| crystal | symmetry | case | functional | atomic volume [Å3/atom] | measured |
|---|---|---|---|---|---|
| β-silicon nitride | - | P63 before optimization | PBEsol | 10.5 | volume 10.39 Å³/atom (150 K, diffraction) |
| HgNa2O2 | I4/mmm, no. 139 | (001)-plane biaxial strain: -1.5% | PBEsol | 15.1 | unstrained HgNa2O2 (I4/mmm): volume 15.49 Å³/atom (diffraction) |
| BN | F-43m | - | r²SCAN | 5.9 | volume 5.91 Å³/atom (diffraction) |
| NaCl-type silver chloride | - | external pressure of 6 GPa | PET-OMAD-S (machine-learned potential) | 18.5 | AgCl (Fm-3m) at ambient pressure: volume 21.33 Å³/atom (diffraction) |
| hexagonal hafnium diboride | - | - | r²SCAN | 9.9 | volume 9.90 Å³/atom (diffraction) |
| VZrC2 | R-3m, no. 166 | - | PET-OMAD-S (machine-learned potential) | 10.6 | - |
| MgZn2S2Se | I-4m2 | - | PET-OMat-S (machine-learned potential) | 22.3 | - |
| GaB2N2P | I-4m2 | +3.6% biaxial strain in the (001) plane | PBEsol | 10.0 | - |
| AlB2-type lutetium diboride | P6/mmm, no. 191 | - | PBEsol | 10.9 | volume 11.26 Å³/atom (diffraction) |
| Al2GaPAs2 | I-4m2, no. 119 | - | PBE | 22.8 | - |
| boron phosphide | Fm-3m, no. 225 | - | PBEsol | 9.9 | BP (F-43m): volume 11.68 Å³/atom (diffraction) |
| BAl2N3 | P-3m1 | - | PBEsol | 7.3 | - |
| LiKS | F-43m, no. 216 | - | LDA | 24.2 | - |
| B2AsSb | R3m, no. 160 | -3% [0001] uniaxial strain | r²SCAN | 15.6 | - |
| anatase titanium dioxide | - | (001)-plane biaxial strain: +2% | PBEsol | 11.5 | unstrained TiO2 (I41/amd): volume 11.35 Å³/atom (298 K, diffraction) |
| ZnLa | R-3m, no. 166 | - | PBEsol | 25.1 | ZnLa (Pm-3m): volume 26.37 Å³/atom (diffraction) |
| strontium nitride hydride | R-3m, no. 166 | +2.4% [11-20] uniaxial strain | PBEsol | 19.4 | - |
| graphite (C) | P63/mmc | at 2 GPa | optB88-vdW | 8.4 | C (P63/mmc) at ambient pressure: volume 8.82 Å³/atom (diffraction) |
| cubic cerium dioxide | - | (001)-plane biaxial strain: +1.5% | PBEsol | 13.4 | unstrained CeO2 (Fm-3m): volume 13.20 Å³/atom (diffraction) |
| RuCuAgTi | P4mm, no. 99 | - | MACE-MPA-0 (machine-learned potential) | 15.1 | - |
| Cu2SrAs2 | I4/mmm, no. 139 | - | MACE-MPA-0 (machine-learned potential) | 19.1 | - |
| Nb3Au | Pm-3n | - | SevenNet-l3i5 (machine-learned potential) | 18.2 | volume 17.56 Å³/atom (diffraction) |
| AgScSe2 | P-3m1, no. 164 | (0001)-plane biaxial strain: -0.75% | PBEsol | 20.6 | - |
| zinc-blende gallium arsenide | F-43m, no. 216 | (001)-plane biaxial strain: -1.5% | PET-OMAD-S+D3(BJ) (machine-learned potential) | 21.7 | unstrained GaAs (F-43m): volume 22.59 Å³/atom (diffraction) |
| RbO3Br | R3m, no. 160 | (0001)-plane biaxial strain: +0.5% | PBEsol | 17.7 | - |
| 2H-gallium antimonide | - | - | PBE | 30.0 | - |
| NiLuBC | P4/nmm, no. 129 | - | MACE-MPA-0 (machine-learned potential) | 11.4 | - |
| Zn2BeS3 | P3m1, no. 156 | (10-10)-plane biaxial strain: +2% | PET-OMat-S+D3(BJ) (machine-learned potential) | 18.0 | - |
| NbV3N4 | Pm-3m, no. 221 | - | PBEsol | 9.1 | - |
| 2H-tin disulfide | - | (0001)-plane biaxial strain: -0.5% | PET-OMat-S+D3(BJ) (machine-learned potential) | 22.5 | - |
| fcc Ir | Fm-3m | - | revPBE | 14.6 | volume 14.15 Å³/atom (diffraction) |
| zinc-blende ZnS | F-43m, no. 216 | - | AM05 | 19.7 | volume 20.51 Å³/atom (diffraction) |